## rhombohedral Y3LaCa3Te8 (R-3m), neutral vacancy on the Ca sublattice (V_Ca), 30-atom supercell, referenced to the pure elements
LDA results
formation energy: 2.22 eV

## hexagonal zinc telluride (P6_422), Ni substituting for Zn (Ni_Zn), 1 out of 12
HSE06 results
remark: doubtful
theoretical largest gap near EF: 0.549 eV
experimental value: undoped ZnTe (F-43m): band gap = 2.26 eV (298 K)

## tetragonal ZnPt6Sc (P4/mmm), Cd substituting for Zn (Cd_Zn), 1 out of 4
HSE06 results
substitutional energy: 0.73 eV

## cubic YCaCu3S4 (P-43m)
r²SCAN results
harmonic mean of the directional hole effective masses: 1.179 mₑ

## Fe3N2 (Pnma), (100) surface, 5.7 Å film
HSE06 results
DOS near EF (about ±0.2 eV): 0.182 states/eV per atom
spin polarization ratio near the Fermi energy: -10.47 %
largest local spin magnetic moment μ_spin: 2.998 μB

## orthorhombic strontium orthostannate (Cmce)
HISS results
theoretical electronic band gap: 5.66 eV
experimental value: optical gap = 4.6 eV (roughly, at an unstated temperature, by optical absorption)

## hexagonal CdKCO3F (P-6c2), neutral vacancy on the O sublattice (V_O), 42-atom supercell, referenced to the pure elements
r²SCAN results
formation energy: 4.20 eV

## monoclinic TiHf2N3 (P2_1/m), O substituting for N (O_N) (next to 5 Hf and 1 Ti), 1 out of 12
PBEsol results
DOS near EF (about ±0.4 eV): 0.358 states/eV per atom

## orthorhombic Al3PtRu2 (Cmmm), neutral vacancy on the Al sublattice (V_Al) (14-fold site), 24-site supercell
HISS+SOC results
DOS near EF (about ±0.4 eV): 0.312 states/eV per atom

## Mg4RhCu3 (P4/mmm), neutral Rh-on-Cu antisite (site 1 of 3), 32-atom cell
PBEsol results
DOS near EF (about ±0.4 eV): 0.393 states/eV per atom

## tetragonal Al2CuSc3 (P4/mmm), (101) facet, film 9.2 angstroms in thickness
HISS results
remark: doubtful: it includes the strain energy of another functional's geometry
surface formation energy: 1.65 J/m2

## tetragonal Rh2HoB2C (I4/mmm)
PBEsol results
remark: not the ground state
formation energy from the elements: -0.57 eV per atom

## triclinic Pd3Zr2Te10 (P-1)
rev-vdW-DF2 results
remark: doubtful: the average over energy may be far from the value at the Fermi level itself, and can even change the other way
DOS near EF (about ±0.4 eV): 0.490 states/eV per atom

## tetragonal VNbLu2O8 (I-4m2)
r²SCAN results
average volume per atom: 13.5 A^3/atom

## tetragonal Ni7Ge2Si (I4/mmm)
PBEsol results
lowest zone-centre optic mode frequency (negative when imaginary): 116.0 cm^-1

## O3-NaTiS2 (R-3m), neutral Na interstitial, 28-atom cell
PBEsol results
DOS near EF (about ±0.4 eV): 0.528 states/eV per atom

## BaMg6Zn4 (P-6m2)
PBEsol results
DOS near EF (about ±0.4 eV): 0.412 states/eV per atom

## monoclinic Au5Pd5Mg2 (C2/m), neutral vacancy on the Au sublattice (V_Au) (next to 3 Au, 2 Mg and 7 Pd), 36-site supercell
HSE12 results
DOS near EF (about ±0.4 eV): 0.233 states/eV per atom

## monoclinic magnesium heptaboride (C2/m), Sb substituting for Mg (Sb_Mg) (12-fold site), 1 out of 8
rMS-RPBEl results
remark: doubtful: it includes the strain energy of another functional's geometry
substitutional energy: 6.46 eV

## monoclinic ordered SnS0.75Se0.75Te0.5 (Pm)
PBEsol results
theoretical electronic band gap: 0.00 eV

## tetragonal zinc oxide (I4cm), (110) facet, film 4.5 angstroms in thickness
LDA results
conduction band minimum below the vacuum level: 4.82 eV
experimental value: ZnO (P63mc): electron affinity = 4.5 eV

## orthorhombic CoAuNa4O5 (Cmcm), neutral vacancy on the Na sublattice (V_Na) (4-fold site), 44-site supercell
PBEsol results
total spin moment per cell: 15 μB
largest local spin magnetic moment μ_spin: 2.607 μB

## rhombohedral ordered Mg0.5Cd0.5Se0.5Te0.5 (R3m), (11-20) facet, film 6.6 angstroms in thickness
PBEsol results
conduction band minimum below the vacuum level: 3.61 eV

## cubic InAuZr (F-43m)
r2SCANh results
theoretical electronic band gap: 0.92 eV

## beta-As2Te3 (R-3m), sheet, 1 layer
MS2 results
harmonic mean of the directional hole effective masses: 0.224 mₑ

## tetragonal Sn2Pb3S4Se (I4mm)
PBEsol results
remark: without LO-TO splitting
maximum zone-center phonon frequency (no LO-TO splitting): 217 cm^-1

## monoclinic ordered SnSe0.5S0.5 (Pm)
r2SCAN+rVV10 results
strong optical absorption onset E_onset at 10 μm⁻¹: 1.429 eV
optical reflectivity at a wavelength of 589 nm: 52.77 %
refractive index at 589 nm: 5.085
optical constant k at λ = 589 nm: 2.458
refractive index at 193 nm: 1.165
optical constant k at λ = 193 nm: 2.018

## rhombohedral SnSb2Te4 (R-3m), Ti substituting for Sn (Ti_Sn), 1 out of 4
rVV10 results
remark: doubtful: the moment doesn't fit the electron count, so bands are partly filled on this k-mesh
total spin moment per cell: 1.687 μB
largest local spin magnetic moment μ_spin: 1.197 μB

## monoclinic NaAsS2 (C2/c), (001) facet, film 11.0 angstroms in thickness
HSE06 results
E_vac − E_VBM: 5.61 eV

## IrCo4Ag3 (P3m1), (11-20) surface, 4.0 Å film
PBEsol results
work function Φ: 4.47 eV

## cubic Ni5Mo (F-43m)
PBEsol results
lattice constant a: 6.453 Å

## rhombohedral indium(III) telluride (R-3c), (0001) facet, film 10.0 angstroms in thickness
PBEsol results
E_vac − E_VBM: 5.45 eV